Calculated properties

We ran DFT-PBEsol on LaLuO3 (lanthanum lutetium oxide) (P3m1) (ε_biax = -1.6% in the (11-20) plane) (remark: doubtful) and found that its m_h* (harmonic average over directions) is 1.148 m_e. We ran DFT (r2SCAN) on FeCo3Ge (Cmcm) (at a pressure of 2 GPa) and found that its longest Ge bond length in the first coordination shell is 2.459 angstrom and its ΔV/V_0 is -1.016 %. We ran r²SCAN-L on ReTe2Cl12 (P-1) and found that its magnetic moment is 0.20 μB/atom. When Li4CdN2 (C2/m) (ε_biax = +2.4% in the (0001) plane) is calculated with PBE0-1/3, the calculated band-gap energy is 2.84 eV. When NpCl3 (neptunium trichloride) (P63/m) (+1.5% uniaxial strain parallel to [0001]) is calculated with DFT (r2SCAN), the magnetic moment is 1.00 μB/atom. We ran MS2 on B2 tin(II) telluride (at a pressure of 8 GPa) and found that its N(E) within ~0.2 eV of E_F is 0.611 states/eV per atom and its mean Fermi speed is 9.939 10⁵ m/s. We ran DFT-PBEsol on Mn2Rh3P (P-3m1) and found that its formation energy from the elements is -0.25 eV/atom. We ran PET-OMat-S (machine-learned potential) on Co2AgPd (P21/m) and found that its lowest Γ-point phonon frequency excluding acoustic modes (imaginary reported as negative) is 62.19 1/cm. We ran evGW@r²SCAN on MgMn3SeSTe2 (Cm) (on the lattice of MgCd3SeSTe2) and found that its calculated band-gap energy is 2.21 eV. When Sr2CuNi3P4 (P-4m2) is calculated with SOGGA11, the N(E) within ~0.2 eV of E_F is 0.488 states/eV per atom. When Rh4CuAl5 (P4/mmm) (ε_biax = +2.4% in the (001) plane) is calculated with DFT-PBEsol, the volume per atom is 13.4 Å3/atom. When Ca3NiMnO6 (R-3c) (ε_biax = -3.6% in the (11-20) plane) is calculated with MACE-MPA-0 (machine-learned potential) (remark: not the ground state), the volume per atom is 11.3 Å3/atom. We ran DFT (r2SCAN) on CsNaGeF6 (P312) and found that its volume per atom is 18.8 Å3/atom. When Sr3CaO4 (Pm-3m) is calculated with TASK, the m_h* (harmonic average over directions) is 1.047 m_e. When AgAuN2O6 (P2) is calculated with DFT (LDA), the electron effective mass is 1.77 m_e. We ran hybrid DFT (HSE06) on URuIn5 (P4/mmm) (remark: not the ground state; doubtful: it includes the strain energy of another functional's geometry) and found that its formation energy from the elements is -0.35 eV/atom. When RhPt3 (Pm-3m) (ε_biax = -1.2% in the (001) plane) is calculated with r²SCAN-L, the N(E) within ~0.2 eV of E_F is 1.847 states/eV per atom, the mean Fermi speed is 3.288 10⁵ m/s, the energy relative to the unstrained structure is 3.992 meV per atom and the half-trace of the in-plane stress tensor (compression negative) is -3.633 GPa. When Sc2InN (R-3m) (+1% uniaxial strain parallel to [0001]) is calculated with MN15-L, the N(E) within ~0.2 eV of E_F is 0.477 states/eV per atom and the mean Fermi speed is 4.937 10⁵ m/s. We ran DFT (LDA) on C12H12S4 (P21/c) (at a pressure of 2 GPa) and found that its calculated minimum vertical band gap is 0.681 eV. When GaAl2N3 (P3m1) is calculated with DFT-PBEsol, the mass density is 4.256 g/cm^3, the mean nearest-neighbor separation is 1.901 angstrom, the lattice parameter a is 3.124 angstrom, the lattice parameter c is 7.650 angstrom and the ⟨d_NN⟩ (N site, 4-fold coordination) is 1.913 angstrom. When MgRh4Al3 (P4/mmm) is calculated with DFT (r2SCAN), the volume per atom is 13.5 Å3/atom. When MgTiIrAl (F-43m) is calculated with DFT-PBEsol, the electron effective mass is 0.81 m_e. Experimentally, Sb2S3 (antimonite, Pnma) has a band gap of 1.7 eV. We ran hybrid DFT (HSE06) on Sb2S3 (antimony sulfide) (Fddd) and found that its calculated band-gap energy is 0.66 eV. We ran DFT-PBEsol on Cu2InAlO4 (P2/m) (at a pressure of 3 GPa) and found that its lattice parameter a is 5.368 angstrom, its cell parameter along the b axis is 3.031 angstrom, its lattice parameter c is 5.950 angstrom, its mass density is 5.997 g/cm^3, its mean nearest-neighbor separation is 1.875 angstrom and its shortest O–neighbor distance in the first coordination shell is 1.821 angstrom. When MgBe3Se4 (P-43m) (ε_biax = -1.5% in the (001) plane) is calculated with HSE06+BSE, the n(589 nm) with excitonic effects is 2.583. We ran PET-OMat-S (machine-learned potential) on Ta2W3N5 (Amm2) and found that its lowest Γ-point phonon frequency excluding acoustic modes (imaginary reported as negative) is 70.63 1/cm. We ran DD-RSH-CAM on Rb2Al2Se3S (P1) and found that its calculated band-gap energy is 4.77 eV. We ran DFT (LDA) on K2SrZn2S4 (C2/m) and found that its calculated minimum vertical band gap is 2.022 eV. We ran v2-sregTM on BSe (boron monoselenide) (Fm-3m) and found that its N(E) within ~0.2 eV of E_F is 0.256 states/eV per atom and its mean Fermi speed is 14.88 10⁵ m/s. When Mo2O2ICl7 (P1) (+1.5% biaxial strain in the (100) plane, other dimensions held) is calculated with r²SCAN+rVV10, the energy relative to the unstrained structure is 1.017 meV per atom and the half-trace of the in-plane stress tensor (compression negative) is 0.595 GPa. We ran DFT-PBEsol on WCu5 (P-62m) and found that its N(E) within ~0.2 eV of E_F is 0.404 states/eV per atom. In experiments on PdGa (P213), the volume is 14.68 Å³/atom (295 K, diffraction). We ran DFT-PBEsol on PdGa (Pm-3m) and found that its volume per atom is 14.4 Å3/atom.